Simulation summary

ordered In<sub>0.5</sub>Ga<sub>0.5</sub>Se [R3m, No. 160]; HSE06@PBE; calculated lowest direct band-gap energy E<sub>dir</sub> 0.954 eV
orthorhombic MgGeN2 [Pna21], -0.75% uniaxial strain along [001]; HSE06@PBE; calculated lowest direct band-gap energy E<sub>dir</sub> 4.080 eV; vs lab value: MgGeN2 (Pna21): band gap = 4.28 eV (film, optical transmittance)
ordered Sc<sub>0.5</sub>In<sub>0.5</sub>N [P2/m, No. 10]; hybrid DFT (HSE06); calculated lowest direct band-gap energy E<sub>dir</sub> 2.526 eV
GaO<sub>6</sub>Sc<sub>3</sub> [R3, No. 146]; GW (G0W0 from PBE); calculated lowest direct band-gap energy E<sub>dir</sub> 6.589 eV
rock-salt FNa [Fm-3m, No. 225], at a pressure of 2 GPa; HSEsol; calculated lowest direct band-gap energy E<sub>dir</sub> 8.781 eV; vs lab value: FNa (NaCl structure, Fm-3m) at ambient pressure: band gap = 11.6 eV
KLaO<sub>6</sub>Sn<sub>2</sub> [P4/mmm, No. 123], +1.5% (110) biaxial strain; DFT (LDA); calculated lowest direct band-gap energy E<sub>dir</sub> 1.995 eV
rutile GeO2 [P42/mnm]; GW (G0W0 from PBE); calculated lowest direct band-gap energy E<sub>dir</sub> 2.720 eV; vs lab value: band gap = 4.68 eV (rutile)
O<sub>3</sub>Sb<sub>2</sub> [Pccn, No. 56], +1.5% (001) biaxial strain; HSE06@PBE; calculated lowest direct band-gap energy E<sub>dir</sub> 3.034 eV; vs lab value: unstrained O3Sb2 (orthorhombic, Pccn): optical gap = 3.3 eV
GeSi9 [R3m]; SCAN; calculated lowest direct band-gap energy E<sub>dir</sub> 1.700 eV
AlO<sub>3</sub>Sc [R-3c, No. 167]; DFT-PBEsol; calculated lowest direct band-gap energy E<sub>dir</sub> 3.990 eV
Ba2PbO4 [Pbam]; HSE06@PBE; calculated lowest direct band-gap energy E<sub>dir</sub> 2.828 eV
N<sub>2</sub>RuZr [R-3m, No. 166], under +2.4% shear between [0001] and [1-100]; HSE06@PBE; calculated lowest direct band-gap energy E<sub>dir</sub> 1.811 eV